First-principles data

r2SCANh gives BeZn5Te6 (No. 156) a calculated Eg^dir of 2.565 eV.
LDA gives NbRuIrCu (No. 47) a calculated band gap of 0.00 eV.
PBEsol+U gives RbCeS2 (R-3m) a maximum local spin moment of 0.989 Bohr magnetons.
HSE06 predicts that FeCu2Ga4 (No. 139) (constrained to the FeCu2Al4 lattice) (remark: without LO-TO splitting) has a highest Γ-point phonon frequency of 298 cm^-1.
HSE06 gives TiTa2Nb3 (No. 123) a lowest zone-centre optic mode frequency (negative when imaginary) of 47.09 cm^-1.
r²SCAN predicts that rock salt TiC (No. 225) (-0.75% strain applied along the [001] axis) has a cell volume per atom of 10.1 Å3/atom. Experiment gives unstrained TiC (Fm-3m) a volume of 10.13 Å³/atom (diffraction).
PET-OMat-S (machine-learned potential) predicts that MnCoNiTl (No. 216) has a longitudinal wave velocity of the polycrystalline aggregate of 3.977 km/s, a polycrystalline transverse sound velocity of 1.959 km/s and a ΘD (elastic) of 270.6 K.
LDA gives Ir5LiAl4 (No. 123) an electronic density of states near the Fermi level (within about 0.2 eV) of 0.289 states/eV per atom.
r²SCAN predicts that In6Si5 (No. 167) (remark: doubtful: the gap is so narrow that the bands may be inverted) has a directionally averaged hole effective mass (harmonic mean) of 0.204 m_0.
EAM (force field) predicts that Pd7Cu (No. 225) has a lowest zone-centre optic mode frequency (negative when imaginary) of 77.64 cm^-1.
r²SCAN gives Sn5CdSe6 (C2/m) (remark: doubtful: the gap is so narrow that the bands may be inverted) an effective mass of electrons of 0.21 m_0.
PBEsol predicts that Ga2AlP3 (No. 156) (+2% biaxial strain in (0001), no Poisson relaxation) has a total energy per atom referenced to zero strain of 9.766 meV per atom and an average in-plane stress (σxx + σyy)/2 (tensile > 0) of 3.922 GPa.